Calculated properties

Within DFT-HSE06, CsCd(NO2)3 (space group R3) is found to have a calculated least direct gap of 4.28 eV and a calculated band gap with spin-orbit coupling of 4.25 eV.
LiAlCr₄S₈ (space group F-43m, #216) was studied in DFT-HSE06, where its calculated least direct gap equals 2.70 eV.
Within DFT-r2SCAN, LiHfIrSi (space group F-43m, #216) is found to have a calculated least direct gap of 2.59 eV and a calculated band gap with spin-orbit coupling of 1.95 eV.
Within DFT-HSE06, (NS₂)(AsF₆) (dithionitronium hexafluoroarsenate) (space group C2/m, #12) is found to have a calculated least direct gap of 3.33 eV and a calculated band gap with spin-orbit coupling of 3.31 eV.
Within DFT-HSE06, CsHgNpTe₃ (space group Cmcm, #63) is found to have a calculated least direct gap of 1.29 eV.
Na₂SrCeO₄ (space group P2/m, #10) was studied in DFT-HSE06, where its calculated least direct gap equals 4.18 eV and its calculated band gap with spin-orbit coupling equals 4.04 eV.
GdBiOSe₂ (space group P4/nmm, #129) was studied in DFT-HSE06, where its calculated least direct gap equals 1.02 eV.
Y2CrS4 (space group Pca21) was studied in DFT-HSE06, where its calculated least direct gap equals 1.32 eV.
Within DFT-HSE06, CaMn2(P2O7)2 (space group P1) is found to have a calculated least direct gap of 3.07 eV.
C₂H₈Li₂N₁₀O₃ (space group P-1, #2) was studied in DFT-HSE06, where its calculated least direct gap equals 5.25 eV and its calculated band gap with spin-orbit coupling equals 5.20 eV.
C₁₀H₁₂ClNO (space group P-1, #2) was studied in DFT-HSE06, where its calculated least direct gap equals 4.65 eV and its calculated band gap with spin-orbit coupling equals 4.41 eV.
Within DFT-HSE06, Rb₂Mg₂TeO₆ (space group C2/m, #12) is found to have a calculated least direct gap of 5.10 eV, a calculated band gap with spin-orbit coupling of 4.81 eV and a calculated least direct gap with spin-orbit coupling of 5.10 eV.
C₁₂H₁₆Cl₂MnN₂O₃ (space group P-1, #2) was studied in DFT-HSE06, where its calculated least direct gap equals 3.82 eV.
ZnCoF₆ (space group P-31c, #163) was studied in r2SCAN+U, where its calculated least direct gap equals 2.01 eV.
Within DFT-HSE06, MnSnGeO₆ (space group P4₂nm, #102) is found to have a calculated least direct gap of 2.75 eV and a calculated band gap with spin-orbit coupling of 2.35 eV.
LiFe₂OF₅ (space group Pc, #7) was studied in DFT-HSE06, where its calculated least direct gap equals 4.39 eV.
Within DFT-HSE06, CuAlTe₂ (copper aluminum telluride) (space group I-42d, #122) is found to have a calculated least direct gap of 2.26 eV, a calculated band gap with spin-orbit coupling of 2.04 eV and a calculated least direct gap with spin-orbit coupling of 2.04 eV. Measurements on it find a band gap of 2.18 eV (single crystal, 80 K, absorption edge from transmission and reflection) and a band gap of 2.06 eV (chalcopyrite, 300 K).
Within DFT-HSE06, Pb₂CrF₇ (space group P2₁/c, #14) is found to have a calculated least direct gap of 5.08 eV and a calculated band gap with spin-orbit coupling of 4.88 eV.
PdAlCrO₆ (space group P4₂nm, #102) was studied in DFT-HSE06, where its calculated least direct gap equals 0.90 eV.
GaCr₃TiSe₈ (space group R3m, #160) was studied in DFT-HSE06, where its calculated least direct gap equals 1.14 eV.
Cs₂RbMn₂Cl₇ (space group I4/mmm, #139) was studied in DFT-HSE06, where its calculated least direct gap equals 5.59 eV.
MgZnMnO₄ (space group Imma, #74) was studied in DFT-HSE06, where its calculated least direct gap equals 3.32 eV.
Within DFT-HSE06, LiBaPuO3 (space group P21/m) is found to have a calculated least direct gap of 1.65 eV.
Within DFT-HSE06, BaTbIO6 (space group P312) (remark: 4f levels left out) is found to have a calculated least direct gap of 4.07 eV, a calculated band gap with spin-orbit coupling of 4.06 eV and a calculated least direct gap with spin-orbit coupling of 4.06 eV.
Within r2SCAN+rVV10, SrHfTe₃ (space group C2, #5) is found to have a calculated least direct gap of 1.54 eV and a calculated band gap with spin-orbit coupling of 0.87 eV.
Within DFT-HSE06, chalcopyrite zinc tin phosphide is found to have a calculated least direct gap of 1.68 eV, a calculated band gap with spin-orbit coupling of 1.65 eV and a calculated least direct gap with spin-orbit coupling of 1.65 eV. In the lab, it shows a band gap of 1.66 eV (298 K, direct) and a band gap of 1.66 eV (chalcopyrite, at Γ).
Within DFT-HSE06, Mn₂Ti₃Sn(PO₄)₆ (space group R3, #146) is found to have a calculated least direct gap of 1.62 eV and a calculated band gap with spin-orbit coupling of 1.58 eV.
SrPbBi₂TiNb₂O₁₂ (space group I4mm, #107) was studied in DFT-r2SCAN, where its calculated least direct gap equals 2.28 eV and its calculated band gap with spin-orbit coupling equals 1.61 eV.
HgBeTe₂ (space group Cm, #8) was studied in DFT-HSE06, where its calculated least direct gap equals 1.56 eV, its calculated band gap with spin-orbit coupling equals 1.34 eV and its calculated least direct gap with spin-orbit coupling equals 1.34 eV.
Within DFT-HSE06, Rb2CdThO4 (space group P2/m) is found to have a calculated least direct gap of 3.93 eV, a calculated band gap with spin-orbit coupling of 3.47 eV and a calculated least direct gap with spin-orbit coupling of 3.92 eV.
Within DFT-HSE06, C₁₃H₈Br₂ClN₃O₂ (space group P-1, #2) is found to have a calculated least direct gap of 2.98 eV and a calculated band gap with spin-orbit coupling of 2.92 eV.
Within DFT-r2SCAN, Ca₃In₂P₄ (space group C2/c, #15) is found to have a calculated least direct gap of 1.67 eV.